At the HSE06 level, Cd4Se3S (space group P-43m) shows a calculated band gap of 1.72 eV.
According to GGA-PBE, La substituting for Sm (La$_{Sm}$) in cubic SmO (space group Fm$\bar{3}$m) (25% La doping) (remark: doubtful) has an electronic density of states near the Fermi level (within about 0.4 eV) of 1.865 states/eV per atom and a DOS spin polarization near E$_{F}$ of 87.69 %.
According to HSE06, a free-standing 2D crystal of 2H-WSSe (3 ML) (remark: doubtful) has an ionization potential of 4.12 eV.
At the r²SCAN level, a neutral As-on-Sb antisite (As$_{Sb}$) (site 2 of 5) in rhombohedral InGa$_{6}$As$_{2}$Sb$_{5}$ (space group R3m) (42-site supercell, all Δμ = 0 relative to the elemental phases) shows an energy of formation of -0.31 eV.
At the GGA-PBE level, orthorhombic InAlGaN$_{3}$ (space group Pmm2) shows a cell parameter a of 3.279 Å, a unit-cell parameter b of 9.899 Å and a c of 4.668 Å.
According to LDA, a (1 0 0)-oriented monoclinic ordered Ga$_{0.5}$Al$_{0.5}$ surface (space group C2/m) (film 4.7 angstroms in thickness) (remark: doubtful: it includes the strain energy of another functional's geometry) has a surface formation energy of 0.79 J/m².
At the GGA-PBEsol level, V substituting for Ge (next to 2 S and 2 Se) in Ge2SSe3 (space group C2) (1 in 12) shows a cell spin magnetic moment of 1 Bohr magnetons and a maximum atom-resolved spin moment of 0.825 Bohr magnetons.
According to PET-MAD-S 1.6 (machine-learned potential), KRb2Au3Sb2 (space group R-3m) has a formation enthalpy of -0.53 eV per atom.
According to r2SCAN+SOC, a (0 0 1)-oriented body-centered cubic Nb surface (film 4.9 angstroms in thickness) has an electron work function of 3.62 eV. Experiment gives the (001) surface of Nb (Im-3m) a work function of 4.02 eV (bcc, single crystal, (001) face).
At the GGA-PBEsol level, a free-standing 2D crystal of BiSbSe$_{2}$Te shows a calculated largest energy gap near the Fermi level of 0.824 eV and a calculated occupied-unoccupied gap of 0.824 eV.
According to vdW-DF-cx, Nb substituting for Hf (Nb$_{Hf}$) (site 2 of 2) in monoclinic ordered Hf$_{0.8}$Ti$_{0.2}$C (space group C2/m) (1 out of 12) has an electronic density of states near the Fermi level (within about 0.4 eV) of 0.171 states/eV per atom.
According to vdW-DF, Se substituting for S (Se$_{S}$) (site 1 of 2) in 4H-SnS$_{2}$ (1 out of 16) (remark: doubtful: it includes the strain energy of another functional's geometry) has a ΔE$_{sub}$ of 0.40 eV.
At the GGA-PBE level, Y2AlGa3N6 (space group P1) (remark: doubtful: it includes the strain energy of another functional's geometry) shows a mixing enthalpy with respect to Cmc21 YAl$_{2}$N$_{3}$ and Cmc21 YGa$_{2}$N$_{3}$ of 1.350 meV/atom.
According to GGA-PBE, CsCl-type LaHg (space group Pm$\bar{3}$m) has a mean atomic volume of 30.0 Å^3/atom. When LaHg (Pm-3m) is measured, the volume is 28.85 Å³/atom (diffraction).
According to LDA, the (100) surface of TiMo3CN (space group Imm2) (4.3 Å film) has an electron work function of 4.26 eV.
According to GGA-PBEsol, a neutral C vacancy in NbWCN (space group Pmm2) (32-atom cell) has an electronic density of states near the Fermi level (within about 0.4 eV) of 0.226 states/eV per atom.